DFT results

When CuF6Na2Zn (P21/c, No. 14) is calculated with r2SCAN+U, the volume per atom is 11.5 Å³ per atom.
We ran r2SCAN+rVV10 on La2Na3PuTe6 (C2/m, No. 12) and found that its volume per atom is 33.6 Å³ per atom.
We ran r²SCAN on AgF5Ti (C2/c, No. 15) and found that its volume per atom is 15.1 Å³ per atom.
We ran r2SCAN+U on Cu3O12Rb2Se4 (P-1, No. 2) and found that its volume per atom is 15.7 Å³ per atom.
We ran r2SCAN+rVV10 on Mn12Rb7Sb12 (C2/m, No. 12) and found that its volume per atom is 30.2 Å³ per atom. Measurements on Mn12Rb7Sb12 (C2/m) find a volume of 30.92 Å³/atom (173 K, diffraction).
We ran r²SCAN on CrMoNb6 (I4/mmm, No. 139) and found that its volume per atom is 17.0 Å³ per atom.
We ran r2SCAN+U on MgNi2O4 (Pbcm, No. 57) and found that its volume per atom is 9.0 Å³ per atom.
When NaO3Pt (R-3, No. 148) is calculated with r²SCAN, the volume per atom is 12.6 Å³ per atom.